First-principles data

Q: What does mTASK give for CuCN [P6mm, #183]?
A: The computed smallest direct gap is 3.095 eV.

Task: estimate the DFT-r2SCAN result for LaLuCu<sub>2</sub>O<sub>2</sub>Se<sub>2</sub> [P4mm, #99].
Answer: V/N 17.0 Å3/atom

Q: What does DFT-r2SCAN give for SbVO<sub>4</sub> [C2, #5]?
A: The V/N is 16.6 Å3/atom.

In the lab, NbNi3 (Pmmn) shows a formation enthalpy of -0.33 eV per atom (give or take 0.049, by calorimetry).
Task: estimate the DFT-HSE06 result for NbNi<sub>3</sub> [Pm-3m, #221].
Answer: E<sub>f</sub> -0.04 eV per atom

Q: What does AM05 give for ScReNi<sub>4</sub> [F-43m, #216]?
A: The density of states N(E) averaged over approximately E<sub>F</sub> ± 0.2 eV is 1.456 states/eV per atom, the spin polarisation in the vicinity of the Fermi level is 4.87 % and the highest spin moment of any atom is 0.991 Bohr magnetons.

Task: estimate the DFT-PBEsol result for In<sub>5</sub>AlAs<sub>6</sub> [P3m1, #156] (uniaxial strain ε = -0.75% along [1-100]).
Answer: strain energy E<sub>s</sub> 0.280 meV/atom and uniaxial stress (tension positive) -0.491 GPa

Q: What does SOGGA give for Au<sub>6</sub>Ag [P4/mmm, #123]?
A: The E<sub>f</sub> is 0.08 eV per atom.

Task: estimate the PET-OMAD-S (machine-learned potential) result for LaCu<sub>2</sub>Au [P4/mmm, #123] (at the lattice parameters of LaPd<sub>2</sub>Au).
Answer: lowest zone-center optical phonon frequency (negative if imaginary) -92.22 cm-1

Q: What does DFT-r2SCAN give for Mn<sub>2</sub>FeGa [F-43m, #216] (-3% biaxial strain parallel to (001)) (remark: doubtful)?
A: The crystal density is 7.876 g/cc, the mean NN distance is 2.530 Å, the minimum first-shell distance around Mn is 2.530 Å, the maximum first-shell Mn–neighbour separation r<sub>max</sub> is 2.530 Å and the lattice strain Δd/d<sub>0</sub> of the (001) planes is 5.722 %.

Task: estimate the r2SCAN+rVV10 result for Ta<sub>2</sub>Sn [I4/mmm, #139].
Answer: density of states N(E) averaged over approximately E<sub>F</sub> ± 0.2 eV 0.388 states/eV per atom and average v<sub>F</sub> 5.463 10⁵ m/s

Task: estimate the DFT-HSE06 result for La<sub>3</sub>In<sub>2</sub>Ga [P-3m1, #164] (uniaxial strain ε = +1.5% along [11-20]).
Answer: lowest zone-center optical phonon frequency (negative if imaginary) 61.82 cm-1

Task: estimate the DFT-PBEsol result for MgZrRuRh [P4mm].
Answer: lowest zone-center optical phonon frequency (negative if imaginary) 132.4 cm-1, ρ<sub>ph</sub>(300 K) in the ab plane 8.508 μΩ cm, c-axis ρ<sub>e</sub>-ph at 300 K 7.186 μΩ cm, electron-phonon coupling strength λ 0.165 and electron mean free path λ (300 K) 17.17 nm

Q: What does DFT-r2SCAN give for CsCd4P2As [P4/mmm] (remark: without LO-TO splitting)?
A: The highest phonon wavenumber at q = 0 (without LO–TO splitting) is 258 cm-1.

Task: estimate the WC result for MnPd<sub>2</sub>PtO<sub>6</sub> [Cmmm, #65].
Answer: net magnetization 0.43 μB per atom

Task: estimate the HSEsol result for Hg<sub>2</sub>Ge<sub>2</sub>P<sub>3</sub>Sb [C2, #5] (at the lattice parameters of Hg<sub>2</sub>Ge<sub>2</sub>P<sub>3</sub>As).
Answer: computed smallest direct gap 0.669 eV

Task: estimate the DFT (LDA) result for Ag<sub>2</sub>AuZn<sub>3</sub> [R-3m, #166].
Answer: V/N 15.0 Å3/atom